[Hartree-Fock] Bi2OTe2 (Cmc21): calculated band gap = 5.60 eV
[TM] delafossite InCuO2 (R-3m): calculated band gap = 0.41 eV
[hybrid DFT (HSE06)] Pb4CdSTe4 (R3m): calculated band gap = 0.86 eV
[DFT-PBEsol] SrAlF6 (Fm-3m), +3.6% biaxial strain in (001), no Poisson relaxation: calculated band gap = 0.00 eV
[HSE06+D3] LuAlBr2Cl4 (P1): calculated band gap = 5.49 eV
[r2SCAN-L] NiTe (nickel monotelluride) (R-3m), uniaxial strain ε = +1% along [1-100]: calculated band gap = 0.00 eV
[DD-r2SCANH] ordered NaMgAs0.5Sb0.5 (P4mm): calculated band gap = 1.75 eV
[HISS] ordered NiIn0.25Al0.75 (P4/mmm): calculated band gap = 0.00 eV
[DD-RSH-CAM] hexagonal dilithium peroxide (P63/mmc), +1.6% biaxial strain in (0001), no Poisson relaxation: calculated band gap = 7.02 eV [experimental value: unstrained LiO (P63/mmc): optical gap 3.0 eV (powder, 295 K, UV/Vis diffuse reflectance)]
[hybrid DFT (HSE06)] SrAu2O2 (I41/amd): calculated band gap = 2.38 eV
[DFT-PBEsol] ordered Fe3Ga1.5Al0.5V (Immm): calculated band gap = 0.00 eV
[DFT (r2SCAN)] Gd3GaO (Pm-3m), uniaxial strain ε = -2.4% along [001] (remark: not the ground state): calculated band gap = 0.00 eV
[DFT-PBEsol] MgY2Cu (P4mm): calculated band gap = 0.00 eV
[TASK] K2MgH3F (Immm), (001) plane strained biaxially by +2%: calculated band gap = 6.33 eV
[r2SCAN+rVV10] CdIn4P4Se (R3m): calculated band gap = 0.89 eV
[DFT-PBEsol] Al2CO (P-4m2), +2% biaxial strain in the (001) plane: calculated band gap = 1.25 eV
[HISS] φ-AgIn2, at 2 GPa: calculated band gap = 0.00 eV [experimental value: AgIn2 (C16, I4/mcm) at ambient pressure: band gap 0 eV (a metal, no gap)]
[B3PW91] Rb2ZrClI5 (I4mm): calculated band gap = 3.08 eV
[DFT-PBEsol] Ti3VC2Ga2 (P3m1): calculated band gap = 0.00 eV
[HSE06+D3(BJ)] N (Immm): calculated band gap = 9.27 eV [experimental value: N2 (Pa-3): optical gap 8.5 eV (film, 6 K, VUV absorption)]
[hybrid DFT (HSE06)] Cd3ZnO4 (Pm), +5.4% shear strain between [001] and [010]: calculated band gap = 1.06 eV [experimental value: unstrained Cd3ZnO4 (alloy, Fm-3m): optical gap 2.8 eV]
[sX-LDA] ordered Cd0.5Mg0.5S0.75Se0.25 (Pmm2), at 1 GPa: calculated band gap = 2.38 eV
[hybrid DFT (HSE06)] ZrGeO4 (zirconium orthogermanate) (Cmmm), at 2 GPa: calculated band gap = 3.17 eV
[CAM-B3LYP] ScHfTaO6 (P42nm), uniaxial strain ε = +1.5% along [100]: calculated band gap = 8.25 eV